HSEsol run on NaBH4 in P42/nmc (remark: in the model cell's axes, which needn't be the real crystal's) finished: elastic tensor component C11 = 43.9 GPa, elastic tensor component C12 = 8.3 GPa, elastic tensor component C13 = 12.5 GPa, elastic tensor component C33 = 47.4 GPa, elastic tensor component C44 = 9.8 GPa, elastic tensor component C66 = 8.7 GPa
BLYP run on beta-GaS in P63/mmc (remark: it relaxed far from the starting structure; from a calculation that gave no moduli) finished: elastic tensor component C11 = 58.5 GPa, elastic tensor component C12 = 12.9 GPa, elastic tensor component C13 = 0.0 GPa, elastic tensor component C33 = 0.1 GPa, elastic tensor component C44 = 0.0 GPa, elastic tensor component C66 = 22.8 GPa [expt.: C11 = 157 GPa (β, single crystal, Brillouin scattering), C12 = 33 GPa (295 K, ultrasound), C13 = 15 GPa (295 K, ultrasound), C33 = 36 GPa (295 K, ultrasound), C44 = 12 GPa (single crystal), C66 = 44.3 GPa (Brillouin scattering by Polian et al.)]
vdW-DF-cx run on Mg7Si4O14(OH)2 in C2 (remark: in the model cell's axes, which needn't be the real crystal's) finished: elastic tensor component C11 = 247 GPa, elastic tensor component C12 = 63.2 GPa, elastic tensor component C13 = 84.9 GPa, elastic tensor component C33 = 269 GPa, elastic tensor component C44 = 86.1 GPa, elastic tensor component C66 = 80.4 GPa
BLYP run on rhombohedral Sb (remark: it relaxed far from the starting structure; from a calculation that gave no moduli) finished: elastic tensor component C11 = 27.3 GPa, elastic tensor component C12 = 5.7 GPa, elastic tensor component C13 = 0.0 GPa, elastic tensor component C33 = 0.2 GPa, elastic tensor component C44 = 0.1 GPa, elastic tensor component C66 = 10.8 GPa [expt.: C11 = 101 GPa (α-As type), C12 = 32.2 GPa (α-As type), C13 = 26.4 GPa (single crystal, 298 K), C33 = 42.7 GPa (trigonal, single crystal, 298 K, adiabatic), C44 = 39.5 GPa (295 K, quoted from Pace et al.), C66 = 34.2 GPa (single crystal, ultrasonic pulse echo)]
r²SCAN+D3 run on inverse spinel NiFe2O4 in Imma (remark: D3 may have made this false; in the model cell's axes, which needn't be the real crystal's) finished: elastic tensor component C11 = 319 GPa, elastic tensor component C12 = 138 GPa, elastic tensor component C13 = 155 GPa, elastic tensor component C33 = 278 GPa, elastic tensor component C44 = 79.2 GPa, elastic tensor component C66 = 60.4 GPa
r²SCAN+rVV10 run on Eu in Im-3m (remark: in the listed cell's axes, as a mean over any domains of the calculated Cmme structure) finished: elastic tensor component C11 = 22.6 GPa, elastic tensor component C12 = 13.0 GPa, elastic tensor component C13 = 13.0 GPa, elastic tensor component C33 = 22.6 GPa, elastic tensor component C44 = 17.1 GPa, elastic tensor component C66 = 17.1 GPa
BEEF-vdW run on In in I4/mmm (remark: in the listed cell's axes, as a mean over any domains of the calculated Fm-3m structure) finished: elastic tensor component C11 = 36.3 GPa, elastic tensor component C12 = 23.9 GPa, elastic tensor component C13 = 29.2 GPa, elastic tensor component C33 = 31.0 GPa, elastic tensor component C44 = 6.2 GPa, elastic tensor component C66 = 0.9 GPa [expt.: C11 = 44.5 GPa (single crystal, 293 K), C12 = 39.5 GPa (single crystal, 293 K), C13 = 40.5 GPa (single crystal, 293 K), C33 = 45.15 GPa (bct, single crystal, 300 K), C44 = 6.51 GPa (tetragonal, single crystal, 300 K, adiabatic), C66 = 12.2 GPa (single crystal, 293 K)]
GGA-PBEsol run on W5B21 in P63/m (remark: in the model cell's axes, which needn't be the real crystal's) finished: elastic tensor component C11 = 628 GPa, elastic tensor component C12 = 116 GPa, elastic tensor component C13 = 153 GPa, elastic tensor component C33 = 552 GPa, elastic tensor component C44 = 269 GPa, elastic tensor component C66 = 256 GPa
BEEF-vdW run on KCN in Pmmn (remark: in the model cell's axes, which needn't be the real crystal's) finished: elastic tensor component C11 = 26.0 GPa, elastic tensor component C12 = 4.1 GPa, elastic tensor component C13 = 17.2 GPa, elastic tensor component C33 = 37.3 GPa, elastic tensor component C44 = 2.0 GPa, elastic tensor component C66 = 4.8 GPa
B3LYP run on θ-CuAl2 (remark: from a calculation that gave no moduli) finished: elastic tensor component C11 = 179 GPa, elastic tensor component C12 = 41.3 GPa, elastic tensor component C13 = 48.2 GPa, elastic tensor component C33 = 165 GPa, elastic tensor component C44 = -19.6 GPa, elastic tensor component C66 = 44.6 GPa